KAg(NO3)2 (P21/c): calculated and measured properties

Volume: expt.: 14.08 Å³/atom (diffraction) | calculated: DFT-r2SCAN 13.72 Å³/atom